1. Ag7Bi3 (space group C2/m), in the unit cell of Ag7In3: r²SCAN calculated band gap 0.00 eV
2. UCoGa5 (space group P4/mmm): PBEsol cell volume per atom 16.4 Å^3/atom; vs measured: volume = 17.24 Å³/atom (diffraction)
3. C8O4Te2 (space group Pnnm), +2% equibiaxial strain in (001): r²SCAN+D3(BJ) (remark: without LO-TO splitting) highest-frequency Γ mode without LO–TO splitting 1829 cm-1
4. RuNiPtAl (space group F-43m): RPA@PBEsol (remark: doubtful: it includes the strain energy of another functional's geometry) formation energy -0.19 eV/atom
5. Ta3Au3Zn3Al2Ga (space group P-1): optB88-vdW (remark: doubtful: it includes the strain energy of another functional's geometry) formation energy -0.16 eV/atom
6. Mn3Al2B2 (space group Cmmm), without spin polarization: vdW-DF-cx (remark: doubtful: it includes the strain energy of another functional's geometry) total energy relative to the ferromagnetically initialized calculation 50.69 meV per Mn atom
7. SrAuP (space group I-4m2): HISS (remark: without LO-TO splitting) highest-frequency Γ mode without LO–TO splitting 346 cm-1
8. PbPtO4 (space group P2/m), in the unit cell of SnPtO4: PBEsol bulk modulus 205 GPa